Within HSE, CsCu3STe (Cm) (remark: doubtful: it relaxed to a cell whose proportions differ from the given one's by over 8%) is found to have a theoretical VBM–CBM gap of 2.60 eV.

Within HSE, a (100) slab of Ba2S2Se2Ta (I4/mmm) (d_slab = 9.5 Å) is found to have a theoretical VBM–CBM gap of 0.00 eV.

CMo2NTa2 (P-3m1) was studied in r2SCAN+SOC, where its theoretical VBM–CBM gap equals 0.00 eV.

Within HSE06+D3, a two-dimensional structure of niobium trisulfide-I (2 ML) is found to have a theoretical VBM–CBM gap of 1.26 eV. In experiments on bulk NbS3 (P-1), the band gap is 1.0 eV (photoconduction edge).

Within GW (G0W0 from r2SCAN), a (100) slab of AgIn2PSe2 (I-4m2) (d_slab = 4.2 Å) is found to have a theoretical VBM–CBM gap of 2.02 eV.

Within MS-PBEl, Rh5Al (P4/mmm) is found to have a theoretical VBM–CBM gap of 0.00 eV.

ordered Mg0.5Cd0.25Zn0.25O (P3m1) was studied in HSE, where its theoretical VBM–CBM gap equals 2.28 eV.

ordered PbSe0.4Te0.6 (R-3m) was studied in HSE, where its theoretical VBM–CBM gap equals 0.95 eV.

Sn2InSbTe5 (Cmc21) was studied in HSE12s, where its theoretical VBM–CBM gap equals 1.07 eV.

CdPb3SSe3 (P4mm) was studied in HSE, where its theoretical VBM–CBM gap equals 0.35 eV.

the Mg-Nb-Pt compound MgNbPt2 (P4/mmm) was studied in HSE, where its theoretical VBM–CBM gap equals 0.00 eV.

Within r²SCAN, a (110) slab of SrCaSi (strontium calcium silicide) (F-43m) (d_slab = 10.4 Å) is found to have a theoretical VBM–CBM gap of 0.59 eV.

A (100) slab of Zr2PdH2 (zirconium palladium hydride) (I4/mmm) (d_slab = 4.7 Å) was studied in HSE, where its theoretical VBM–CBM gap equals 0.00 eV.

Within GGA-PBEsol, a (11-20) slab of Al2AsB2P3 (P3m1) (d_slab = 3.5 Å) is found to have a theoretical VBM–CBM gap of 1.15 eV.

Within HSEsol, In4GaP5 (I-4m2) is found to have a theoretical VBM–CBM gap of 1.39 eV. When Ga0.2In0.8P (alloy, F-43m) is measured, the band gap is 1.54 eV (single crystal, 300 K, direct, absorption).

Within HSE, a (100) slab of ordered CdSn0.5Ge0.5P2 (I-4) (d_slab = 8.7 Å) is found to have a theoretical VBM–CBM gap of 1.33 eV.

Within r²SCAN, a (001) slab of HfCrP (hafnium chromium phosphide) (Pnma) (d_slab = 11.2 Å) (remark: doubtful) is found to have a theoretical VBM–CBM gap of 0.00 eV.

Within WC, a (010) slab of BaAgBiSe3 (barium silver bismuth selenide) (P21/m) (d_slab = 8.5 Å) is found to have a theoretical VBM–CBM gap of 1.44 eV.

Ba2ScTaO6 (barium scandium tantalum oxide) (P4/mmm) was studied in HSE, where its theoretical VBM–CBM gap equals 2.52 eV. Experimentally, Ba2ScTaO6 (Fm-3m) has a band gap of 4.66 eV (powder, diffuse reflectance).

Within M06-HF, RbSc5Te4Se4 (Cm) is found to have a theoretical VBM–CBM gap of 6.22 eV.

A two-dimensional structure of Br4KOOs (C2/m) (2 ML) was studied in HSE06+D3(BJ), where its theoretical VBM–CBM gap equals 0.00 eV.

Within HSE, the (100) surface of Ca2Cu2Sn (C2/c) (14.1 Å film) is found to have a theoretical VBM–CBM gap of 0.00 eV.

HfZrO (hafnium zirconium oxide) (P3m1) was studied in GGA-PBEsol, where its theoretical VBM–CBM gap equals 0.00 eV.

Within HSEsol, a (11-20) slab of ordered Cd0.5Hg0.5S0.25Te0.75 (R3m) (d_slab = 11.2 Å) is found to have a theoretical VBM–CBM gap of 1.27 eV.